formula	symmetry	case	experiment	functional	remark	result
C4H8N10O8	No. 2	biaxially strained by +1.6% in the (010) plane	-	r2SCAN+D3(BJ)	-	strain energy per atom 0.413 meV per atom; average in-plane normal stress (+ tensile, − compressive) 0.425 GPa
LiAlSe2	No. 122	[100] axis strained uniaxially by -0.8%	-	GGA-PBEsol	-	electron effective mass m* 0.39 m_0
V4AgAuS8	Cm	at 3 GPa	-	r²SCAN	-	lattice parameter a 6.321 Å; lattice constant b 14.88 Å; lattice parameter c 6.305 Å; mass density 4.945 g/cm³; mean distance to the closest neighbouring atom 2.305 Å; smallest first-neighbour distance of silver 2.303 Å
TaWNb2S8	No. 156	-	-	rVV10	-	volume per atom 19.7 Å³/atom
Ta4Co3Ir3Al6	C2	-	-	PET-OMat-S (machine-learned potential)	-	B0 185 GPa
Ti3NbAl2N2	No. 156	-	-	MS1	-	optical reflectivity at a wavelength of 589 nm 45.78 %; optical constant n at 589 nm 3.656; extinction coefficient κ (λ = 589 nm) 2.301; optical constant n at 193 nm 1.643; extinction coefficient κ (λ = 193 nm) 2.601
Sn3Te4	No. 166	-	-	LDA	doubtful: it includes the strain energy of another functional's geometry	formation energy from the elements -0.23 eV atom⁻¹
SnAl2GeP4	Amm2	Amm2 order with 0% unlike pairs	-	HSE06	-	DOS near EF (about ±0.4 eV) 0.116 states/eV per atom
CuAgGa4As2Te4	No. 21	-	-	r²SCAN	-	volume per atom 26.8 Å³/atom
Chevrel-phase UMo6S8	-	(10-10) biaxial strain, ε∥ = +3%, ε⊥ = 0	-	GGA-PBEsol	-	magnetic moment per atom 0.14 μ_B/atom
Y4Pt3Ga	No. 25	biaxially strained by +2% in the (001) plane	-	r²SCAN	-	volume per atom 22.9 Å³/atom
Mg3IrO6	R-3	-	-	MACE-MPA-0 (machine-learned potential)	-	lowest ω_opt(Γ) (< 0 if imaginary) 101.0 cm⁻¹
Ba2PdNiSb2	No. 187	biaxially strained by +1.2% in the (0001) plane	-	GGA-PBEsol	-	volume per atom 28.5 Å³/atom
PtNO2F6	No. 65	[010] axis strained uniaxially by -1.6%	-	rev-vdW-DF2	-	volume per atom 12.8 Å³/atom
Mg3SSe2	No. 156	-	-	PET-OMAD-S+D3(BJ) (machine-learned potential)	-	lowest ω_opt(Γ) (< 0 if imaginary) 25.03 cm⁻¹
W2FeB2	No. 127	uniaxial [001] strain of +1.5%, laterally clamped	-	PBEsol+SOC	-	DOS near EF (about ±0.2 eV) 0.516 states/eV per atom; largest atomic spin magnetic moment 1.527 μB; maximum on-site orbital magnetic moment (absolute value) 0.107 μB
PdPtAu7	No. 162	-	-	GGA-PBEsol	-	DOS near EF (about ±0.4 eV) 0.398 states/eV per atom
K2TlPO4	Imm2	-	-	GGA-PBEsol	-	median optical transition energy 8.519 eV
In4NP3	Pmm2	-	-	GFN1-xTB (tight binding)	-	volume per atom 24.1 Å³/atom
Hf6ZrTiN2	No. 123	-	-	AM05	-	DOS near EF (about ±0.2 eV) 0.870 states/eV per atom
C10H6N2O4	No. 2	at 4.5 GPa	C10H6N2O4 (P-1) at ambient pressure: volume = 10.78 Å³/atom (diffraction)	r2SCAN+D3(BJ)	-	volume per atom 8.3 Å³/atom
Ir3CuAl6	No. 156	biaxially strained by +1% in the (0001) plane	-	MACE-MPA-0 (machine-learned potential)	-	strain energy per atom 2.988 meV per atom; average in-plane normal stress (+ tensile, − compressive) 3.020 GPa
C20H10N2	No. 2	at 4.5 GPa	-	r2SCAN+D4	-	electron effective mass m* 1.93 m_0
Heusler VFe2Al	-	biaxially strained by -1% in the (001) plane	-	LDA	-	volume per atom 10.7 Å³/atom
ordered Hg0.5Zn0.5Te	No. 156	-	-	PET-OMat-S (machine-learned potential)	-	volume per atom 33.1 Å³/atom
Cr2Mn	C2/m	-	-	GGA-PBEsol	-	DOS near EF (about ±0.2 eV) 1.226 states/eV per atom
ordered GaP0.6As0.4	No. 5	(010) biaxial strain, ε∥ = -3%, ε⊥ = 0	-	r²SCAN	-	electron effective mass m* 0.30 m_0
ordered Si0.5Ge0.5	No. 82	-	Si0.5Ge0.5 (alloy, amorphous): optical gap = 1.45 eV (film, hydrogenated a-Si,Ge:H, about 50 at.% Ge, glow discharge, Tauc plot)	HSE06	-	computed electronic band gap 1.08 eV
anti-CdCl2-type Y2C	-	biaxially strained by +1.5% in the (10-10) plane	unstrained Y2C (R-3m): volume = 22.71 Å³/atom (diffraction)	r²SCAN	-	volume per atom 23.7 Å³/atom
Pb3Sn3Se4Te2	C2/m	+6.75% shear strain between [010] and [001]	-	GGA-PBEsol	-	computed electronic band gap 0.00 eV
LaY2In3Se6	No. 15	-	-	GGA-PBEsol	doubtful	electron effective mass m* 0.68 m_0
Sn3SiC	No. 8	-	-	r²SCAN	-	formation energy from the elements 0.51 eV atom⁻¹